Task: estimate the DFT (PBEsol) result for Ag5CuSn2 in Pmm2.
Answer: atomic volume 17.5 Å^3/atom

Q: What does DFT-LDA give for hexagonal ordered FeS0.5Se0.5 in P-6m2 (P = 2 GPa)?
A: The atomic volume is 12.2 Å^3/atom.

Q: What does DFT (PBE) give for IrCoSi4 in R-3m (at 2 GPa)?
A: The atomic volume is 14.0 Å^3/atom.

Q: What does DFT (PBEsol) give for hexagonal ordered W0.5Mo0.5Co3 in P-6m2 (P = 2.5 GPa)?
A: The atomic volume is 11.0 Å^3/atom.

Task: estimate the DFT (PBE) result for cubic Ba2BiTaO6.
Answer: atomic volume 16.3 Å^3/atom

Q: What does MACE-MPA-0+D3(BJ) (machine-learned potential) give for orthorhombic ordered Hf0.75Ti0.25O2 in C222?
A: The atomic volume is 13.4 Å^3/atom.

Task: estimate the DFT (r2SCAN) result for cubic BaHg intermetallic in Pm-3m.
Answer: atomic volume 35.9 Å^3/atom

Q: What does DFT (PBEsol) give for wurtzite cadmium telluride (-3% biaxial strain parallel to (0001))?
A: The atomic volume is 32.7 Å^3/atom.
When unstrained CdTe (F-43m) is measured, the volume is 34.01 Å³/atom (diffraction).

Q: What does DFT-LDA give for hexagonal ordered TiSi0.5Ge0.5 in P-6m2?
A: The atomic volume is 16.5 Å^3/atom.

Task: estimate the DFT (PBEsol) result for trigonal ordered Si0.0625Ge0.9375 in P3m1.
Answer: atomic volume 22.7 Å^3/atom

Q: What does PET-OMAD-S (machine-learned potential) give for rhombohedral InAlAsSb in R3m ([0001] axis strained uniaxially by -1%)?
A: The atomic volume is 28.4 Å^3/atom.

Task: estimate the GFN1-xTB (tight binding) result for orthorhombic ordered Ga0.5Al0.5As in Pmn21.
Answer: atomic volume 22.8 Å^3/atom

Task: estimate the DFT (PBEsol) result for tetragonal silver scandium niobium oxide (AgScNb2O7) in I-4m2 (P = 2.5 GPa).
Answer: atomic volume 13.4 Å^3/atom

Task: estimate the DFT (PBEsol) result for cubic zinc arsenide in Pn-3m.
Answer: atomic volume 20.0 Å^3/atom
Measurements on Zn3As2 (Pn-3m) find a volume of 19.61 Å³/atom (diffraction).

Q: What does DFT (PBEsol) give for Si2GeO6 in C2 (+0.75% biaxial strain in the (001) plane)?
A: The atomic volume is 13.2 Å^3/atom.

Q: What does DFT (PBEsol) give for tetragonal gallium aluminum phosphide (GaAl2P3) in I-4m2?
A: The atomic volume is 20.4 Å^3/atom.

Task: estimate the DFT (PBE) result for K4Sb3 in Cmcm.
Answer: atomic volume 41.4 Å^3/atom

Task: estimate the SevenNet-0 (machine-learned potential) result for CdGeNAs in P3m1.
Answer: atomic volume 19.7 Å^3/atom

Q: What does DFT (PBEsol) give for HfSe2 in P21/c?
A: The atomic volume is 22.3 Å^3/atom.

Q: What does GFN1-xTB (tight binding) give for Ga4P2AsSb in Pmm2 (+1% biaxial strain in the (100) plane)?
A: The atomic volume is 24.6 Å^3/atom.

Task: estimate the PBEsol+SOC result for orthorhombic CdHgSeTe in Pmm2 (-2% biaxial strain parallel to (001)).
Answer: atomic volume 31.0 Å^3/atom

Q: What does MACE-MPA-0 (machine-learned potential) give for gamma′-trinickel aluminide in Pm-3m?
A: The atomic volume is 11.3 Å^3/atom.

Q: What does DFT (PBEsol) give for orthorhombic Tl2Ga2SeTe3 in Cmcm?
A: The atomic volume is 28.5 Å^3/atom.

Task: estimate the DFT (r2SCAN) result for tetragonal indium gallium nitride (InGa2N3) in I-4m2.
Answer: atomic volume 12.7 Å^3/atom

Task: estimate the PET-OMat-S (machine-learned potential) result for cubic barium metaplumbate.
Answer: atomic volume 16.5 Å^3/atom
Experimentally, BaPbO3 (C2/m) has a volume of 15.47 Å³/atom (diffraction).

Q: What does PBE+D3(BJ) give for hexagonal Ga2AlB3N6 in P-6?
A: The atomic volume is 11.9 Å^3/atom.

Task: estimate the SCAN result for rock-salt scandium monosulfide in Fm-3m (-1% biaxial strain parallel to (001)).
Answer: atomic volume 17.4 Å^3/atom
Experimentally, unstrained ScS (Fm-3m) has a volume of 17.23 Å³/atom (diffraction).

Q: What does DFT (PBE) give for trigonal InAlPAs in P3m1 ([11-20] axis strained uniaxially by +3%)?
A: The atomic volume is 25.2 Å^3/atom.

Task: estimate the MACE-MPA-0 (machine-learned potential) result for trigonal ordered Cs0.5Rb0.5Cl in P-3m1.
Answer: atomic volume 40.0 Å^3/atom

Q: What does DFT (PBEsol) give for monoclinic CdMnPI in Cm (+2% biaxial strain parallel to (001))?
A: The atomic volume is 24.4 Å^3/atom.

Q: What does PET-OMAD-S (machine-learned potential) give for orthorhombic Na6GeTe in Pmmm?
A: The atomic volume is 37.4 Å^3/atom.

Q: What does MACE-MPA-0 (machine-learned potential) give for rhombohedral hafnium niobium titanium carbide (Hf2NbTi2C5) in R3m (+0.75% biaxial strain parallel to (0001))?
A: The atomic volume is 11.5 Å^3/atom.